Calculated properties

Ag6AlBi (space group Pmm2); DFT (LDA); atomic volume: 17.5 Å^3/atom
Co9S8 (space group Fm-3m); DFT-PBEsol; atomic volume: 13.2 Å^3/atom [experiment: volume 14.39 Å³/atom (diffraction)]
orthorhombic BaVO2S (space group Pmm2), uniaxially strained by +2.25% along [010]; DFT-PBEsol; atomic volume: 16.9 Å^3/atom
wurtzite ZnSe (space group P63mc), +1% biaxial strain in the (0001) plane; PET-MAD-S 1.6 (machine-learned potential); atomic volume: 23.1 Å^3/atom [experiment: unstrained ZnSe (P63mc): volume 22.39 Å³/atom (diffraction)]
CsRbLi4Cl6 (space group C2/m), +0.5% biaxial strain in the (001) plane; SevenNet-l3i5 (machine-learned potential); atomic volume: 24.8 Å^3/atom
Zr3NbO8 (space group R-3m); revPBE; atomic volume: 11.2 Å^3/atom
Ni2Ag3Sn2 (space group Pnma); DFT-PBE; atomic volume: 17.4 Å^3/atom
hexagonal Cs2Cd3P2Se (space group P6/mmm); PET-OMat-S+D3(BJ) (machine-learned potential); atomic volume: 54.3 Å^3/atom
orthorhombic TlSbTi2O6 (space group Amm2); DFT-PBEsol; atomic volume: 12.6 Å^3/atom
cubic MnPtAgGe (manganese platinum silver germanide) (space group F-43m); DFT-PBEsol; atomic volume: 15.3 Å^3/atom
monoclinic In2Al2NAs3 (space group Pm), uniaxially strained by -1.2% along [100]; DFT (LDA); atomic volume: 20.6 Å^3/atom
rhombohedral RuCo3Si4 (ruthenium cobalt silicide) (space group R3); SevenNet-0 (machine-learned potential); atomic volume: 11.5 Å^3/atom
Be2C (space group Fm-3m), +1.5% uniaxial strain along [110]; DFT-PBEsol; atomic volume: 6.8 Å^3/atom [experiment: unstrained Be2C (Fm-3m): volume 6.77 Å³/atom (diffraction)]
gallium antimonide, +1% isotropic strain within the (001) plane; DFT-PBEsol; atomic volume: 28.8 Å^3/atom
trigonal Ga4TeSeS2 (space group P3m1); r2SCAN+D3(BJ)+SOC; atomic volume: 24.4 Å^3/atom
orthorhombic Ti3NiSi4 (titanium nickel silicide) (space group Pmm2), P = 4 GPa; DFT-PBE; atomic volume: 13.9 Å^3/atom
monoclinic WMoS3Se (space group Cm), +0.75% isotropic strain within the (100) plane; PBE+D3(BJ); atomic volume: 18.1 Å^3/atom
orthorhombic Zr4HfO10 (zirconium hafnium oxide) (space group Immm), P = 12 GPa; DFT (r2SCAN); atomic volume: 10.5 Å^3/atom
orthorhombic HfSnO4 (hafnium tin oxide) (space group Cmmm); MS2; atomic volume: 12.3 Å^3/atom
cubic Au-Cu compound Au3Cu (space group Pm-3m), +1.5% isotropic strain within the (001) plane; PBEsol+D3(BJ); atomic volume: 15.5 Å^3/atom [experiment: unstrained Au3Cu (Pm-3m): volume 15.58 Å³/atom (diffraction)]
BaAlSi (space group P-6m2), -0.5% biaxial strain in the (0001) plane; AM05; atomic volume: 26.8 Å^3/atom
tetragonal K2ReF4Cl2 (space group P4/mmm), P = 4.5 GPa; DFT-PBE; atomic volume: 18.2 Å^3/atom
orthorhombic W3MoSe8 (tungsten molybdenum selenide) (space group Pmm2), P = 1.5 GPa; PBE+D3(BJ); atomic volume: 19.3 Å^3/atom
monoclinic HfTi7Si8 (hafnium titanium silicide) (space group Cm), uniaxially strained by -0.8% along [010]; DFT (r2SCAN); atomic volume: 15.0 Å^3/atom